| compound | space group | theory | finite-temperature volume V at 300 K (DFT-PBEsol, vibrations included) [Å³/atom] | measured |
|---|---|---|---|---|
| BaZnGe | P63/mmc | PBEsol, at 300 K with vibrations | 27.02 | volume 27.68 Å³/atom (diffraction) |
| TbCd | Pm-3m | PBEsol, at 300 K with vibrations | 25.45 | volume 26.03 Å³/atom (diffraction) |
| hexagonal Pb3Zr5As | P6_3/mcm | PBEsol, at 300 K with vibrations | 21.79 | - |
| cubic Rh6Mg5As6 | Im-3m | PBEsol, at 300 K with vibrations | 16.30 | - |
| trigonal trisodium hexafluoroaluminate | P-31c | PBEsol, at 300 K with vibrations | 13.51 | Na3AlF6 (P21/c): volume 11.75 Å³/atom (diffraction) |
| cubic Zn3NbZr4 | Im-3m | PBEsol, at 300 K with vibrations | 18.47 | - |
| AgCd | Pnma | PBEsol, at 300 K with vibrations | 18.48 | AgCd (Pm-3m): volume 18.46 Å³/atom (diffraction) |
| cubic Cu4MgDy | F-43m | PBEsol, at 300 K with vibrations | 15.17 | - |
| orthorhombic ScB2C2 | Pbam | PBEsol, at 300 K with vibrations | 9.13 | - |
| rhombohedral Hf3B2N2 | R-3m | PBEsol, at 300 K with vibrations | 10.81 | - |
| hexagonal Tl14CaSr | P-6m2 | PBEsol, at 300 K with vibrations | 29.31 | - |
| cubic InRh6Ca4P6 | Im-3m | PBEsol, at 300 K with vibrations | 16.81 | - |
| hexagonal SnNb4B2S | P-6m2 | PBEsol, at 300 K with vibrations | 15.06 | - |
| rhombohedral SnLiSb | R3m | PBEsol, at 300 K with vibrations | 25.47 | - |
| cubic tantalum(II) oxide | Pm-3m | PBEsol, at 300 K with vibrations | 12.36 | TaO (Fm-3m): volume 10.50 Å³/atom (diffraction) |
| C14 HfAl2 | P63/mmc | PBEsol, at 300 K with vibrations | 17.10 | - |
| tetragonal TcSmPO | P4/nmm | PBEsol, at 300 K with vibrations | 16.22 | - |
| hexagonal NiScNdAs2 | P6_3mc | PBEsol, at 300 K with vibrations | 19.45 | - |
| hexagonal Al3CuMg3Si2 | P-62m | PBEsol, at 300 K with vibrations | 17.06 | - |
| tetragonal CuLuAs2 | P4/nmm | PBEsol, at 300 K with vibrations | 17.55 | - |
| monoclinic WDyN2 | C2/m | PBEsol, at 300 K with vibrations | 11.82 | - |
| tetragonal Ru4LaCaSi4 | P4/mmm | PBEsol, at 300 K with vibrations | 17.14 | - |
| Ti2TcAl | Fm-3m | PBEsol, at 300 K with vibrations | 15.17 | - |
| monoclinic AcLaC4 | C2/m | PBEsol, at 300 K with vibrations | 17.59 | - |